Computed values

When Ti3Cu2Al3 (space group #156) is calculated with GGA-PBEsol, the volume is 15.3 Å³ per atom.

We ran PBEsol+DMFT on W2Mo2S7Se (space group #156) (+1.5% equibiaxial strain in (0001)) and found that its maximum dynamically screened moment of a d shell in the paramagnetic state is 0.081 μB and its maximum instantaneous local moment of a d shell is 1.741 μB.

When LaLuZrGa2 (space group #119) (pressurized to 8 GPa) is calculated with r²SCAN, the wavenumber of the lowest-lying optical phonon at the Brillouin zone centre (negative if imaginary) is 84.37 1/cm.

When AgBSnO4 (space group #82) is calculated with MACE-MPA-0 (machine-learned potential), the shear modulus (VRH average) is 19.24 GPa, the VRH Young's modulus is 53.48 GPa, the c11 is 124.9 GPa, the c12 is 72.35 GPa, the c13 is 69.75 GPa and the c33 is 80.73 GPa.

We ran r²SCAN+SOC on TaWMoC3 (space group #146) and found that its formation energy from the elements is -0.24 eV atom⁻¹.

We ran r²SCAN on MgCdGe2P3As (space group #1) (under uniaxial strain of +3% in the [010] direction) and found that its lattice parameter a is 5.753 Å, its unit-cell edge length b is 6.008 Å, its c lattice constant is 6.745 Å, its crystal density is 4.046 g/cm³, its mean NN distance is 2.406 Å and its shortest As–neighbor distance in the first coordination shell is 2.435 Å.

We ran HSE on BaMgAu (space group P4/nmm) and found that its volume is 32.1 Å³ per atom.

We ran LDA on Sc2TiInO (space group #123) and found that its net magnetic moment μ is 0.00 Bohr magnetons per atom.

When HfTi2S6 (space group #148) is calculated with HSE06+D3, the volume is 20.4 Å³ per atom.

When YCuSi (P63/mmc) is measured, the volume is 18.49 Å³/atom (diffraction). We ran OFR2 on YCuSi (space group #187) (remark: doubtful: it relaxed to a cell whose proportions differ from the given one's by over 8%) and found that its volume is 18.4 Å³ per atom.

When V2Ag (space group #69) is calculated with GGA-PBEsol, the bulk modulus K is 162 GPa.

When Cu2CdGeS2Se2 (space group Fmm2) is calculated with HSE, the formation energy from the elements is -0.50 eV atom⁻¹.

When In3AlP2Sb2 (space group #25) (with the lattice vectors of In3AlAs2Sb2) is calculated with AM05, the calculated bandgap is 0.00 eV.

We ran HSE on La5Ag (space group P4/mmm) and found that its volume is 35.1 Å³ per atom.

When Li2Zn2AsP (space group #8) is calculated with vdW-DF-cx, the average electron effective mass is 0.10 m_0.

We ran OFR2 on Li7Sb (space group #187) and found that its formation energy from the elements is -0.26 eV atom⁻¹.

When BaMgAsH (space group #129) is calculated with LDA (remark: doubtful), the average electron effective mass is 0.57 m_0.

We ran GGA-PBEsol on PbTi2SnO6 (space group Amm2) (+3.6% biaxial strain in the (001) plane, other dimensions held) and found that its wavenumber of the lowest-lying optical phonon at the Brillouin zone centre (negative if imaginary) is 53.89 1/cm, its mean high-frequency relative permittivity is 6.356 and its n∞ (orientational average) is 2.521.

We ran GGA-PBEsol on BaCaLa2Rh (space group #123) and found that its basal-plane resistivity scaling figure of merit (ρ0λ) is 19.11 10⁻¹⁶ Ω m², its ρ0 × λ (∥ c) is 26.55 10⁻¹⁶ Ω m², its νH is 0.290, its longitudinal wave velocity of the polycrystalline aggregate is 3.258 km s⁻¹, its speed of sound (shear waves, polycrystal) is 1.773 km s⁻¹ and its ΘD (elastic) is 177.4 K.

When HfZr2Ru3 (space group #123) (under uniaxial strain of -3% in the [001] direction) is calculated with AM05, the density of states N(E) averaged over approximately EF ± 0.2 eV is 0.303 states/eV per atom, the strain energy is 15.91 meV atom⁻¹ and the uniaxial stress (tension positive) is -10.32 GPa.

When K2Ca2IBr5 (space group #38) is calculated with GGA-PBEsol, the shear modulus (VRH average) is 6.08 GPa, the VRH Young's modulus is 16.46 GPa, the maximum phonon frequency at Γ (simulation cell) is 213.0 1/cm, the mixing energy relative to KCaBr3 and KCaI3 in the Cmcm structure is 7.850 meV atom⁻¹, the νH is 0.353 and the longitudinal wave velocity of the polycrystalline aggregate is 2.774 km s⁻¹.

We ran HSE06+D3(BJ) on Cu2SiO3 (space group Cmc21) (+1.6% biaxial strain in the (100) plane, other dimensions held) (remark: without LO-TO splitting) and found that its highest optical phonon frequency at Γ is 1115 1/cm.

We ran HISS+SOC on In2Bi (space group #194) and found that its calculated bandgap is 0.00 eV.

When WH (space group #194) (-3% equibiaxial strain in (0001)) is calculated with r²SCAN, the volume is 8.5 Å³ per atom.